Calculated properties

We ran MACE-MPA-0 (machine-learned potential) on MgFeO2 (space group P4/mmm) and found that its G_VRH is 48.51 GPa, its Young's modulus (Voigt–Reuss–Hill average) is 129.3 GPa, its highest Γ-point phonon frequency of the simulation cell is 495.9 cm⁻¹, its Poisson's ratio from the Hill-averaged bulk and shear moduli is 0.333, its polycrystalline longitudinal elastic wave velocity v_l is 6.645 km s⁻¹ and its shear sound speed (polycrystalline) is 3.326 km s⁻¹.
We ran SCAN on KCdCO3H (space group P-6m2) (lattice fixed to that of KCdCO3F) and found that its computed band gap E_g is 1.82 eV.
When MgZrZn (space group P4/nmm) (on the lattice of MgZrAg) is calculated with DFT-PBEsol, the elastic tensor component C33 is 78.27 GPa, the elastic tensor component C44 is 54.20 GPa, the Poisson's ratio from the Hill-averaged bulk and shear moduli is 0.276, the polycrystalline longitudinal elastic wave velocity v_l is 4.191 km s⁻¹, the shear sound speed (polycrystalline) is 2.331 km s⁻¹ and the Debye temperature from elastic wave velocities is 285.0 K.
We ran DFT (r2SCAN) on Co1 Ni2 Si4 V2 (space group P3m1) and found that its formation enthalpy is -0.20 eV atom⁻¹.
We ran hybrid DFT (HSE06) on Ag1 Al4 Cu3 O8 (space group R-3m) and found that its computed band gap E_g is 3.27 eV.
We ran optB86b-vdW on UCoAl (space group P-62m) and found that its density of states N(E) averaged over approximately E_F ± 0.2 eV is 1.435 states/eV per atom, its spin polarisation near the Fermi level is 48.06 % and its maximum site-projected spin moment is 1.073 Bohr magnetons.
When O4 Sn1 Ti1 (space group Cc) is calculated with DFT (LDA), the average volume per atom is 23.6 Å3/atom.
We ran DFT (r2SCAN) on Nb3MnSi2Sn2 (space group P-6m2) and found that its magnetization M is 0.28 Bohr magnetons per atom.
We ran DFT (r2SCAN) on Br1 Cl5 Cs2 Ru1 (space group I4mm) (uniaxial strain ε = -0.75% along [100]) and found that its magnetization M is 0.22 Bohr magnetons per atom.
We ran WC on Al1 Co1 Nb1 Ru1 (space group F-43m) and found that its density of states N(E) averaged over approximately E_F ± 0.2 eV is 0.533 states/eV per atom, its Fermi-surface average of v_F is 2.862 10⁵ m/s, its spin polarisation near the Fermi level is 76.81 % and its maximum site-projected spin moment is 0.842 Bohr magnetons.
When T′-lanthanum cuprate (space group I4/mmm) is calculated with PBEsol+SOC, the density of states N(E) averaged over approximately E_F ± 0.2 eV is 0.135 states/eV per atom.
When calcium telluride (space group Pm-3m) (external pressure of 0.5 GPa) is calculated with SevenNet-l3i5 (machine-learned potential), the average volume per atom is 29.9 Å3/atom. Measurements on CaTe (Fm-3m) at ambient pressure find a volume of 31.93 Å³/atom (diffraction).